Calculated properties

DFT (PBEsol) predicts that Mg3Zn4O7 (R3m, No. 160) (+2% biaxial strain in the (0001) plane) (remark: doubtful) has a static dielectric constant of 8.6.
r2SCAN meta-GGA predicts that InGa2Al3Sb6 (P3m1, No. 156) (at 3 GPa) (remark: without LO-TO splitting) has a highest zone-center phonon frequency of 346 cm⁻¹.
PBEsol+D3 predicts that Cd3Zn3Se5Te (P3m1, No. 156) has a formation energy of -0.47 eV per atom.
OFR2 predicts that silver aluminate (P63/mmc, No. 194) has a volume of 11.0 Å³ per atom. In the lab, it shows a volume of 11.09 Å³/atom (diffraction).
r2SCAN meta-GGA predicts that ilmenite-type lithium niobate (+2% biaxial strain in the (11-20) plane) has a lowest optical phonon at the zone centre (negative if imaginary) of 133.9 cm⁻¹.
HSE06 hybrid DFT predicts that V3Cr4W5 (Imm2, No. 44) has a calculated band gap of 0.00 eV.
PET-OMAD-S (machine-learned potential) predicts that Ca2HgNBi (P4/mmm, No. 123) has a shear modulus (Hill average) of 27.72 GPa, a Young's modulus (Hill average) of 72.15 GPa, an elastic constant C11 of 104.8 GPa, an elastic constant C12 of 21.29 GPa, an elastic constant C13 of 54.17 GPa and an elastic constant C33 of 77.28 GPa.
DFT (PBEsol) gives Y2SeH4 (R-3m) (on the lattice of Y2SH4) a lowest optical phonon at the zone centre (negative if imaginary) of 123.9 cm⁻¹.